At the r2SCAN0 level, PrLuTeO6 (#79) shows an enthalpy of formation of -2.56 eV/atom.
According to r2SCAN meta-GGA, SrGa2O4 (#62) has an enthalpy of formation of -2.35 eV/atom.
At the HSE06+D3 level, GeTe2Se2S6O18F6 (#2) shows an enthalpy of formation of -1.31 eV/atom.
At the r2SCAN meta-GGA level, MgAl2TiN4 (#31) shows an enthalpy of formation of -1.52 eV/atom.
According to r2SCAN meta-GGA, Cs2GaP (#82) has an enthalpy of formation of -0.34 eV/atom.
Experimentally, SnSb2Te4 (R-3m) has a formation enthalpy of -143.6 kJ/mol (powder, 298 K, EMF of concentration cells). At the r2SCAN+rVV10 level, SnSb2Te4 (#186) shows an enthalpy of formation of -0.17 eV/atom.
At the r2SCAN meta-GGA level, Hf4V3C3Cl7F (#156) shows an enthalpy of formation of -1.62 eV/atom.
According to r2SCAN meta-GGA, Ta4Ru2C (#227) has an enthalpy of formation of -0.48 eV/atom.
At the r2SCAN+rVV10 level, Cd2AsI (#33) shows an enthalpy of formation of -0.35 eV/atom.
According to r2SCAN+rVV10, Hg4ZnBr10 (#166) has an enthalpy of formation of -0.60 eV/atom.
At the r2SCAN meta-GGA level, RuNbO5 (P-1) shows an enthalpy of formation of -1.91 eV/atom.
At the r2SCAN meta-GGA level, ScBC (#194) shows an enthalpy of formation of -0.66 eV/atom.
According to vdW-DF3-opt2, Cs6Pt7Ge7 (#174) has an enthalpy of formation of -0.26 eV/atom.
At the r2SCAN meta-GGA level, half-Heusler TiPtSn (F-43m) shows an enthalpy of formation of -0.94 eV/atom.
According to SCAN, ZrNb2ON4 (#36) has an enthalpy of formation of -1.66 eV/atom.
According to r2SCAN+rVV10, Cu3InS4 (I-42m) has an enthalpy of formation of -0.47 eV/atom.